compound & space group & system & functional & remark & result & experiment \\
\hline
HgS & C2/c & - & DFT-r2SCAN & - & density 7.58 g/cm³; energy above competing phases 10 meV/atom; cohesive energy 1.94 eV/atom & HgS (cinnabar, P3121): density 8.1 g/cm³; HgS (phase not stated): cohesive energy 95 kcal/mol \\
RaNbO3 & Pm-3m & - & DFT-HSE06 & - & net moment 0.05 μB/atom & - \\
Cd2Al2Te5 & C2 & - & r2SCAN+rVV10 & - & volume 32.8 Å³/atom & - \\
Rb3As4OBr2Cl4F7 & P1 & - & DFT-HSE06 & without LO-TO splitting & top optical phonon 796 cm-1 & - \\
Cu2WO4 & R-3 & - & DFT-r2SCAN & - & volume 13.7 Å³/atom & Cu2WO4 (P1): volume 12.58 Å³/atom (diffraction) \\
Pt2SnO6 & P21/c & - & DFT-HSE06 & - & lattice thermal conductivity in its best direction at 300 K by the Boltzmann equation in HSE06 18.28 W/(m K) & - \\
Pb2Lu2O5 & P-4m2 & - & DFT-r2SCAN & - & volume 17.4 Å³/atom & - \\
AgCuO2 & P63/mmc & - & Meep, on r2SCAN+U with the gap of HSE06 & - & wire-grid extinction ratio at 365 nm 26.9 dB; wire-grid transmittance at 365 nm 65 % & - \\
Pb4HfMo3O15 & P21 & - & r2SCAN+U & - & shear modulus 23 GPa; Young's modulus 57 GPa & - \\
LiHoMgWN4 & P21/c & - & a symmetry test for piezoelectricity & - & largest harvesting figure e31,f²/ε 0.0 GPa; hydrostatic piezoelectric coefficient 0.0 pC/N; largest piezoelectric shear coefficient 0.0 pC/N; largest coupling of a shear thickness vibration 0.0 % & - \\
Li3SmAt6 & C2/m & - & r2SCAN+rVV10 & - & density 6.49 g/cm³; energy above competing phases 21 meV/atom & - \\
MgSc3NOF12 & R3m & - & DFT-HSE06 & - & theoretical band gap 3.30 eV & - \\
Cs4Ba3Bi(CO3)4SeF3 & P-6m2 & (11-20) surface & r2SCAN+rVV10 & perhaps lowered by a distortion & surface energy 0.69 J/m2 & - \\
Na2O & Fm-3m & - & DFT-r2SCAN & - & density 2.48 g/cm³; energy above competing phases -383 meV/atom; cohesive energy 3.02 eV/atom & density 2.36 g/cm³, cohesive energy 210 kcal/mol (298 K) \\
CaLa2Ga4As4O2 & P-3m1 & temperature: 300 & Boltzmann equation in r2SCAN & - & mean lattice thermal conductivity at 300 K by the Boltzmann equation in r2SCAN 7.21 W/(m K); lattice thermal conductivity in r2SCAN at 300 K in the worst direction 4.60 W/(m K); ratio of the lattice thermal conductivity in r2SCAN at 300 K in the best direction to that in the worst 1.8; mean width of the phonons, as a share of their frequency, in r2SCAN at 300 K 1.2 %; share of the lattice thermal conductivity that is tunnelling between modes at 300 K by the Boltzmann equation in r2SCAN 2.58 % & - \\
zinc-blende BN(1 1 0) slab & - & - & DFT (LDA) & - & ionization energy 6.94 eV & - \\
1T-ZrTe2 & P-3m1 & - & r2SCAN+D4 & - & density 6.08 g/cm³; energy above competing phases -78 meV/atom; states at Fermi level 0.17 per eV per atom & density 6.38 g/cm³ \\
CsRb3Ir4Ta4O24 & C2 & - & DFT-HSE06 & - & theoretical least direct gap 1.70 eV & - \\
CuMnS2 & I-42d & - & DFT-r2SCAN & - & largest atomic moment 3.89 μB; magnetisation 0.62 T; size of the spin polarisation at Fermi level 100 %; lead of parallel spins over the best other order 74 meV per magnetic atom & - \\
LiVO3 & R3c & gap: HSE06, wavelength: 248, period: 100, width: 30, height: 150 & r2SCAN with the gap of HSE06, with independent particles & - & film's refractive index n at 248 nm 3.33; film's extinction coefficient k at 248 nm 1.76 & - \\
NdCrSe3 & Pnma & - & r2SCAN, without spin-orbit coupling, averaged at 300 K, over all directions & - & mean hole mass 0.47 mₑ & - \\
MgCu4As2 & R-3m & - & DFT-r2SCAN & - & root-mean-square Fermi velocity 6.32 10⁵ m/s; plasma frequency along a 3.68 eV; plasma frequency along b 3.68 eV; plasma frequency along c 3.97 eV & - \\
BeAl4S7 & C2 & - & DFT-r2SCAN & - & bulk modulus 51 GPa & - \\
MgNiO2 & P42/mmc & - & Boltzmann equation in r2SCAN+U & without scattering by spins & ratio of the best direction's lattice thermal conductivity to the worst's at 300 K by the Boltzmann equation in r2SCAN+U 1.02; lattice thermal conductivity in its worst direction at 300 K by the Boltzmann equation in r2SCAN+U 39.12 W/(m K); mean lattice thermal conductivity at 300 K by the Boltzmann equation in r2SCAN+U 39.36 W/(m K); mean lattice thermal conductivity in r2SCAN+U at 300 K in grains of 20 nm 7.2 W/(m K) & - \\